Calculated properties

MACE-MPA-0 (machine-learned potential) predicts that CaMg3B16 (Pm) has a formation energy from the elements of -0.11 eV/atom. hybrid DFT (HSE06) gives a fluorine substitutional on oxygen (FO) (site 1 of 3) in NaH3N2C2O3 (P21/m, no. 11) (1/12 substitution) a computed largest gap near E_F of 2.313 eV, a computed energy gap between occupied and unoccupied states of 2.313 eV, a cell spin magnetic moment of 1 Bohr magnetons and a maximum local spin moment of 0.339 Bohr magnetons. DFT (r2SCAN) predicts that a zirconium substitutional on iron (ZrFe) in L12 FePd3 (1/8 substitution) (remark: doubtful) has a cell spin magnetic moment of 31.29 Bohr magnetons. DFT (LDA) predicts that a copper substitutional on platinum (CuPt) in orthorhombic PtSi (12.5% Cu doping) has a near-Fermi-level density of states (DOS, window half-width ≈ 0.4 eV) of 0.269 states/eV per atom. hybrid DFT (HSE06) predicts that a (110) slab of Ru2Ti3W (film thickness ~9 Å) (remark: doubtful: this k-mesh is coarse for a metal) has a vacuum work function of 4.64 eV. DFT (r2SCAN) predicts that the Hf3Ir2Mn(110) surface (P4/mmm, no. 123) (film 4.6 angstroms in thickness) (remark: doubtful) has a near-Fermi-level density of states (DOS, window half-width ≈ 0.2 eV) of 0.879 states/eV per atom and a spin polarisation in the vicinity of the Fermi level of -16.82 %. DFT (PBEsol) predicts that the HfPtZn(100) surface (Cmcm, no. 63) (film 8.6 angstroms in thickness) has a surface energy per unit area of 2.05 J/m². DFT (PBEsol) gives the (100) surface of Hg3STe2 (Cmc21) (20.0 Å film) a conduction band minimum below the vacuum level of 4.78 eV. r2SCAN+SOC predicts that BaSr4Zn (P4/mmm, no. 123) has a near-Fermi-level density of states (DOS, window half-width ≈ 0.4 eV) of 1.144 states/eV per atom. DFT (PBEsol) gives the Ag2Ba2CoO2Se2(100) surface (I4/mmm, no. 139) (film 8.1 angstroms in thickness) (remark: doubtful) a near-Fermi-level density of states (DOS, window half-width ≈ 0.2 eV) of 0.302 states/eV per atom. PET-OMat-S (machine-learned potential) predicts that Ba2CdMg (P4/mmm, no. 123) has a compression modulus of 16 GPa. DFT (LDA) gives La substituting for Y (next to 6 S) in Y3SeS2 (P-3m1) (1 in 12) a substitution energy of -0.07 eV. DFT (PBEsol) gives a neutral Ga-on-Au antisite (9-fold site) in Au8Ag3Ga2 (Cmmm) (26-atom cell) a near-Fermi-level density of states (DOS, window half-width ≈ 0.4 eV) of 0.328 states/eV per atom. DD-r2SCANH predicts that a ruthenium substitutional on tin (RuSn) in O4SnSr2 (P42/ncm, no. 138) (1/4 substitution) (remark: doubtful) has a computed largest gap near E_F of 3.503 eV. Measurements on undoped O4SnSr2 (Cmce) find an optical gap of 4.6 eV (roughly, at an unstated temperature, by optical absorption). hybrid DFT (HSE06) gives F6ReSr (Fm-3m, no. 225) a computed band gap of 4.08 eV. r2SCAN+SOC gives IrZnIn2 (P63/mmc) a near-Fermi-level density of states (DOS, window half-width ≈ 0.2 eV) of 0.222 states/eV per atom.